First-principles data

* Pa2GeO6 [P-1]: r²SCAN shear modulus 35 GPa, Young's modulus 86 GPa
* CaLaGaHfO6 [Pc]: r²SCAN formation energy -3.28 eV per atom
* lithium zirconium aluminum nitride (LiZr₃Al₂N) [Fd-3m]: r2SCAN, with faces that a learned potential relaxed and DFT didn't formation energy of a 5 nm particle, from slabs that a learned potential relaxed and DFT didn't -0.590 eV per atom
* Zn₂Ge₂AsP₃ [C2]: r²SCAN shear modulus 52 GPa, Young's modulus 129 GPa
* scandium titanium nitride (ScTi₅N₃) [Imma]: r²SCAN volume 13.1 Å³ per atom
* Pd15PtGe5Te6 [Cm], (001) surface, slab: large: the study of adsorption in BEEF-vdW (on RPBE's structures) spread of the adsorption energy of H over BEEF-vdW's ensemble 0.10 eV, spread of the adsorption energy of S over BEEF-vdW's ensemble 0.12 eV, spread of the adsorption energy of H less that of S over BEEF-vdW's ensemble 0.12 eV
* bismuth copper oxide (BiCu₆O₈) [Fm-3m]: r²SCAN largest atomic moment 0.58 μB, magnetisation 0.00 T, lead of parallel spins over the best other order -62 meV per magnetic atom
* Sr₂BiSbO₆ [P2₁/c]: r²SCAN density 6.80 g/cm³, energy above competing phases 5 meV/atom, cohesive energy 4.78 eV/atom
* Os₃As₂S₄ [P2₁/c]: HSE06 computed band gap 0.58 eV
* yttrium beryllium boride (YBe₂B₁₃) [C2/m]: r²SCAN net magnetic moment 0.00 μB per atom
* (015)-oriented Nb₄WCN₄ surface [Amm2]: r²SCAN surface energy 3.05 J/m²
* NaBiS₂ (sodium bismuth sulfide) [C2/m]: HSE06 with spin-orbit coupling computed band gap 0.85 eV [measured: NaBiS2 (alloy, Fm-3m): band gap 1.4 eV (nanostructure, optical absorption)]
* sodium yttrium sulfide (NaY₂S₃) [P-3m1]: r²SCAN net magnetic moment 0.00 μB per atom
* Mo₃(P₂O₇)₂ [P-1]: r2SCAN+U (remark: the magnetic order is undecided) largest atomic moment 2.44 μB, magnetisation 0.09 T, lead of parallel spins over the best other order -4 meV per magnetic atom
* Ca-Pt-Al compound CaPt₂Al₂ [I4/mmm], (112) surface plane: r²SCAN work function 4.05 eV
* Mn-Fe-Pd compound MnFe₃Pd₅ [C2]: r²SCAN shear modulus 38 GPa, Young's modulus 107 GPa